| Crystal | Space group | measured | Theory | Remark | Result |
|---|---|---|---|---|---|
| HfTeSe4 | P2/m, monoclinic | - | r²SCAN+rVV10 | - | κph,a (300 K, r2SCAN BTE) 1.36 W/mK; κph(300 K) parallel to b from the Peierls–Boltzmann equation at the r²SCAN level 5.97 W/mK; c-axis lattice thermal conductivity at 300 K from the Boltzmann transport equation with r2SCAN 5.83 W/mK; Λ50 at 300 K (phonon BTE, r2SCAN) 69.0 nm; average lattice thermal conductivity κL at 300 K without isotope scattering (Boltzmann transport equation, r2SCAN) 4.41 W/mK; four-phonon contribution to the total scattering rate of heat-carrying phonons at 300 K (BTE, r2SCAN) 9.4 % |
| wolframite-type ScTaO4 | - | - | r2SCAN | - | κph,a (300 K, r2SCAN BTE) 9.74 W/mK; κph(300 K) parallel to b from the Peierls–Boltzmann equation at the r²SCAN level 6.75 W/mK; c-axis lattice thermal conductivity at 300 K from the Boltzmann transport equation with r2SCAN 11.86 W/mK; Λ50 at 300 K (phonon BTE, r2SCAN) 41.7 nm; average lattice thermal conductivity κL at 300 K without isotope scattering (Boltzmann transport equation, r2SCAN) 9.46 W/mK; four-phonon contribution to the total scattering rate of heat-carrying phonons at 300 K (BTE, r2SCAN) 3.0 % |
| LaPN2 | C2/c, monoclinic | - | r2SCAN | - | κph,a (300 K, r2SCAN BTE) 5.27 W/mK; κph(300 K) parallel to b from the Peierls–Boltzmann equation at the r²SCAN level 4.25 W/mK; c-axis lattice thermal conductivity at 300 K from the Boltzmann transport equation with r2SCAN 5.92 W/mK; Λ50 at 300 K (phonon BTE, r2SCAN) 26.6 nm; average lattice thermal conductivity κL at 300 K without isotope scattering (Boltzmann transport equation, r2SCAN) 4.88 W/mK; four-phonon contribution to the total scattering rate of heat-carrying phonons at 300 K (BTE, r2SCAN) 20.6 % |
| Nb2Ni3Se8 | Pbam, orthorhombic | - | r2SCAN | - | κph,a (300 K, r2SCAN BTE) 3.98 W/mK; κph(300 K) parallel to b from the Peierls–Boltzmann equation at the r²SCAN level 2.60 W/mK; c-axis lattice thermal conductivity at 300 K from the Boltzmann transport equation with r2SCAN 18.41 W/mK; Λ50 at 300 K (phonon BTE, r2SCAN) 67.1 nm; average lattice thermal conductivity κL at 300 K without isotope scattering (Boltzmann transport equation, r2SCAN) 8.63 W/mK; four-phonon contribution to the total scattering rate of heat-carrying phonons at 300 K (BTE, r2SCAN) 3.8 % |
| Lu4Zr3O12 | P-1, triclinic | - | r2SCAN | - | κph,a (300 K, r2SCAN BTE) 4.74 W/mK; κph(300 K) parallel to b from the Peierls–Boltzmann equation at the r²SCAN level 5.43 W/mK; c-axis lattice thermal conductivity at 300 K from the Boltzmann transport equation with r2SCAN 4.35 W/mK; Λ50 at 300 K (phonon BTE, r2SCAN) 55.1 nm; average lattice thermal conductivity κL at 300 K without isotope scattering (Boltzmann transport equation, r2SCAN) 4.93 W/mK; four-phonon contribution to the total scattering rate of heat-carrying phonons at 300 K (BTE, r2SCAN) 7.6 % |
| orthorhombic MgGeN2 | - | - | r2SCAN | - | κph,a (300 K, r2SCAN BTE) 62.53 W/mK; κph(300 K) parallel to b from the Peierls–Boltzmann equation at the r²SCAN level 66.13 W/mK; c-axis lattice thermal conductivity at 300 K from the Boltzmann transport equation with r2SCAN 67.59 W/mK; Λ50 at 300 K (phonon BTE, r2SCAN) 280.7 nm; average lattice thermal conductivity κL at 300 K without isotope scattering (Boltzmann transport equation, r2SCAN) 72.28 W/mK; four-phonon contribution to the total scattering rate of heat-carrying phonons at 300 K (BTE, r2SCAN) 1.9 % |
| Ag2InGaTe4 | I-4 | - | r2SCAN | - | κph,a (300 K, r2SCAN BTE) 1.68 W/mK; κph(300 K) parallel to b from the Peierls–Boltzmann equation at the r²SCAN level 1.68 W/mK; c-axis lattice thermal conductivity at 300 K from the Boltzmann transport equation with r2SCAN 1.64 W/mK; Λ50 at 300 K (phonon BTE, r2SCAN) 106.4 nm; average lattice thermal conductivity κL at 300 K without isotope scattering (Boltzmann transport equation, r2SCAN) 1.68 W/mK; four-phonon contribution to the total scattering rate of heat-carrying phonons at 300 K (BTE, r2SCAN) 25.1 % |
| ZnInAsSe | R3m, rhombohedral | - | r²SCAN+rVV10 | - | κph,a (300 K, r2SCAN BTE) 9.79 W/mK; κph(300 K) parallel to b from the Peierls–Boltzmann equation at the r²SCAN level 9.79 W/mK; c-axis lattice thermal conductivity at 300 K from the Boltzmann transport equation with r2SCAN 10.60 W/mK; Λ50 at 300 K (phonon BTE, r2SCAN) 105.4 nm; average lattice thermal conductivity κL at 300 K without isotope scattering (Boltzmann transport equation, r2SCAN) 10.19 W/mK; four-phonon contribution to the total scattering rate of heat-carrying phonons at 300 K (BTE, r2SCAN) 16.4 % |
| chalcopyrite ZnSiAs2 | I-42d, tetragonal | thermal conductivity 14 W/(m K) (298 K), thermal conductivity 0.14 W/(cm K) (300 K) | r²SCAN+rVV10 | - | κph,a (300 K, r2SCAN BTE) 23.60 W/mK; κph(300 K) parallel to b from the Peierls–Boltzmann equation at the r²SCAN level 23.60 W/mK; c-axis lattice thermal conductivity at 300 K from the Boltzmann transport equation with r2SCAN 21.20 W/mK; Λ50 at 300 K (phonon BTE, r2SCAN) 266.6 nm; average lattice thermal conductivity κL at 300 K without isotope scattering (Boltzmann transport equation, r2SCAN) 23.74 W/mK; four-phonon contribution to the total scattering rate of heat-carrying phonons at 300 K (BTE, r2SCAN) 10.2 % |
| Ag4GeO4 | P42/n | - | r2SCAN | - | κph,a (300 K, r2SCAN BTE) 0.97 W/mK; κph(300 K) parallel to b from the Peierls–Boltzmann equation at the r²SCAN level 0.97 W/mK; c-axis lattice thermal conductivity at 300 K from the Boltzmann transport equation with r2SCAN 0.60 W/mK; Λ50 at 300 K (phonon BTE, r2SCAN) 2.8 nm; average lattice thermal conductivity κL at 300 K without isotope scattering (Boltzmann transport equation, r2SCAN) 0.85 W/mK; four-phonon contribution to the total scattering rate of heat-carrying phonons at 300 K (BTE, r2SCAN) 24.0 % |
| W5N6 | P63/mcm | - | r²SCAN+rVV10 | without scattering by electrons; metallic, and in good metals electrons carry most of the heat; the lattice part leaves out scattering by electrons, so may be too high | κph,a (300 K, r2SCAN BTE) 62.01 W/mK; κph(300 K) parallel to b from the Peierls–Boltzmann equation at the r²SCAN level 62.01 W/mK; c-axis lattice thermal conductivity at 300 K from the Boltzmann transport equation with r2SCAN 46.93 W/mK; average lattice thermal conductivity κL at 300 K without isotope scattering (Boltzmann transport equation, r2SCAN) 72.67 W/mK; max. principal κL (300 K, BTE, r2SCAN) 62.01 W/mK |
| Sr2PBr | R-3m | - | r²SCAN+rVV10 | - | κph,a (300 K, r2SCAN BTE) 2.88 W/mK; κph(300 K) parallel to b from the Peierls–Boltzmann equation at the r²SCAN level 2.88 W/mK; c-axis lattice thermal conductivity at 300 K from the Boltzmann transport equation with r2SCAN 1.77 W/mK; Λ50 at 300 K (phonon BTE, r2SCAN) 13.1 nm; average lattice thermal conductivity κL at 300 K without isotope scattering (Boltzmann transport equation, r2SCAN) 2.53 W/mK; four-phonon contribution to the total scattering rate of heat-carrying phonons at 300 K (BTE, r2SCAN) 22.3 % |
| AgMgGaTe3 | Cm, monoclinic | - | r²SCAN+rVV10 | - | κph,a (300 K, r2SCAN BTE) 1.72 W/mK; κph(300 K) parallel to b from the Peierls–Boltzmann equation at the r²SCAN level 2.52 W/mK; c-axis lattice thermal conductivity at 300 K from the Boltzmann transport equation with r2SCAN 1.72 W/mK; Λ50 at 300 K (phonon BTE, r2SCAN) 44.3 nm; average lattice thermal conductivity κL at 300 K without isotope scattering (Boltzmann transport equation, r2SCAN) 2.00 W/mK; four-phonon contribution to the total scattering rate of heat-carrying phonons at 300 K (BTE, r2SCAN) 26.4 % |
| MgBe2Te3 | Cc | - | r2SCAN | - | κph,a (300 K, r2SCAN BTE) 16.04 W/mK; κph(300 K) parallel to b from the Peierls–Boltzmann equation at the r²SCAN level 14.87 W/mK; c-axis lattice thermal conductivity at 300 K from the Boltzmann transport equation with r2SCAN 15.68 W/mK; Λ50 at 300 K (phonon BTE, r2SCAN) 135.9 nm; average lattice thermal conductivity κL at 300 K without isotope scattering (Boltzmann transport equation, r2SCAN) 17.51 W/mK; four-phonon contribution to the total scattering rate of heat-carrying phonons at 300 K (BTE, r2SCAN) 9.1 % |
| La3GaO6 | Cmc2_1, orthorhombic | - | r2SCAN | - | κph,a (300 K, r2SCAN BTE) 2.97 W/mK; κph(300 K) parallel to b from the Peierls–Boltzmann equation at the r²SCAN level 2.54 W/mK; c-axis lattice thermal conductivity at 300 K from the Boltzmann transport equation with r2SCAN 4.19 W/mK; Λ50 at 300 K (phonon BTE, r2SCAN) 45.7 nm; average lattice thermal conductivity κL at 300 K without isotope scattering (Boltzmann transport equation, r2SCAN) 3.23 W/mK; four-phonon contribution to the total scattering rate of heat-carrying phonons at 300 K (BTE, r2SCAN) 6.0 % |
| CuAlTe2 | I-42d | thermal conductivity 0.0325 W/(cm K) (chalcopyrite), thermal conductivity 5.6 W/(m K) (300 K, less the electrons' part) | r2SCAN | - | κph,a (300 K, r2SCAN BTE) 9.90 W/mK; κph(300 K) parallel to b from the Peierls–Boltzmann equation at the r²SCAN level 9.90 W/mK; c-axis lattice thermal conductivity at 300 K from the Boltzmann transport equation with r2SCAN 9.76 W/mK; Λ50 at 300 K (phonon BTE, r2SCAN) 150.1 nm; average lattice thermal conductivity κL at 300 K without isotope scattering (Boltzmann transport equation, r2SCAN) 10.08 W/mK; four-phonon contribution to the total scattering rate of heat-carrying phonons at 300 K (BTE, r2SCAN) 15.9 % |